Calculated properties

PBEsol run on CsMn2P2(101) surface (I4/mmm), t_film = 11.1 Å finished: computed band gap Eg = 0.00 eV
HSE06@PBE run on LiSrSbS3 (P2_1/c) finished: computed band gap Eg = 2.32 eV
PBE run on stannite Cu2CdSnS4 (I-42m) finished: computed band gap Eg = 0.00 eV; vs experiment: band gap = 1.24 eV (stannite, 300 K, direct, average or recommended value)
LDA run on Cs2Hg2Sb2SeS5 (Cm) finished: computed band gap Eg = 1.06 eV
vdW-DF-C09 run on YNbO4 (P2_1) finished: computed band gap Eg = 2.49 eV; vs experiment: YNbO4 (C2/c): optical gap = 4.3 eV (luminescence excitation spectrum)
r2SCAN run on wurtzite ZnS (P63mc), (11-20) surface, 5.8 Å film finished: computed band gap Eg = 3.29 eV; vs experiment: bulk ZnS (2H, P63mc): band gap = 3.91 eV (2 K, gap at Gamma)
rev-vdW-DF2 run on PtSeTe (Cm) finished: computed band gap Eg = 0.00 eV
PBE run on reidite (ZrSiO4) (I41/a) finished: computed band gap Eg = 4.14 eV; vs experiment: ZrSiO4 (amorphous): band gap = 6.0 eV
vdW-DF-C09 run on B1 CsCl(001) surface, t_film = 6.9 Å (remark: doubtful) finished: computed band gap Eg = 5.36 eV; vs experiment: bulk CsCl (Pm-3m): band gap = 8.3 eV
HSE06 run on In4TeS3, nanosheet finished: computed band gap Eg = 2.55 eV
HSE06 run on Ca4SiI3Br (P-43m) finished: computed band gap Eg = 1.19 eV
PBE run on Ca2Au2Pb (P4/mbm), (100) surface, 7.8 Å film finished: computed band gap Eg = 0.00 eV